Calculated properties

Ga2Te3 [C2221, orthorhombic] was studied in r2SCAN+rVV10, where its volume equals 30.9 Å³ per atom. Within r2SCAN+rVV10, BCs3Ga2S4Te2 [P-1, triclinic] is found to have a volume of 36.7 Å³ per atom. Au6In3Li7Mg3Na2Sn3 [P3m1, trigonal] was studied in r2SCAN+rVV10, where its volume equals 17.9 Å³ per atom. Within r2SCAN+rVV10, ordered Cs3Ga2W1.5Mo1.5Te7 [Cm, monoclinic] is found to have a volume of 34.8 Å³ per atom. Within r2SCAN+rVV10, CaCuH5Sr [Ama2, orthorhombic] is found to have a volume of 12.5 Å³ per atom. Within r2SCAN+rVV10, CaF6Hg2 [P-62m, hexagonal] is found to have a volume of 12.3 Å³ per atom. Within DFT-r2SCAN, CsSc8Te10 [Pmm2, orthorhombic] (spin-restricted) is found to have a volume of 31.3 Å³ per atom. Within DFT-r2SCAN, AlDyO3 perovskite is found to have a volume of 10.1 Å³ per atom. Within DFT-r2SCAN, In2RuSn [P42/mnm, tetragonal] is found to have a volume of 22.4 Å³ per atom. Within DFT-HSE06, scheelite-type AsLaO4 is found to have a volume of 13.3 Å³ per atom. Within DFT-HSE06, Ga8O27STi8 [P1, triclinic] is found to have a volume of 12.2 Å³ per atom. Within DFT-r2SCAN, CoNi3Pt2 [C2/m] is found to have a volume of 12.6 Å³ per atom. Within r2SCAN+rVV10, C2InTa3 [P63/mmc, hexagonal] is found to have a volume of 13.9 Å³ per atom. Within DFT-r2SCAN, As2InY [P3m1, trigonal] is found to have a volume of 27.2 Å³ per atom. Within DFT-r2SCAN, Bi14O24W [P1, triclinic] is found to have a volume of 17.1 Å³ per atom. Within r2SCAN+rVV10, BaN2Pa [P4/nmm, tetragonal] is found to have a volume of 20.9 Å³ per atom. Within r2SCAN+rVV10, BiZr [P63/mmc, hexagonal] is found to have a volume of 27.0 Å³ per atom. In the lab, BiZr (Cmcm) shows a volume of 24.80 Å³/atom (293 K, diffraction). Within DFT-r2SCAN, B2 IrY [Pm-3m, cubic] is found to have a volume of 19.9 Å³ per atom. Measurements on it find a volume of 19.65 Å³/atom (diffraction). Within DFT-HSE06, CaH2O2Ra2 [I4/mmm, tetragonal] is found to have a volume of 20.6 Å³ per atom. Within r2SCAN+rVV10, B10BiTlZr6 [P3m1, trigonal] is found to have a volume of 12.8 Å³ per atom. Al4Zr5 [P63/mcm, hexagonal] was studied in DFT-PBEsol, where its volume equals 19.4 Å³ per atom. Within DFT-r2SCAN, CoFeGaNi [F-43m, cubic] is found to have a volume of 11.7 Å³ per atom. Ir2Nb3Pt6W [Pmm2, orthorhombic] was studied in DFT-r2SCAN, where its volume equals 15.5 Å³ per atom. Sb4Te [C2/m, monoclinic] was studied in r2SCAN+D4, where its volume equals 32.0 Å³ per atom.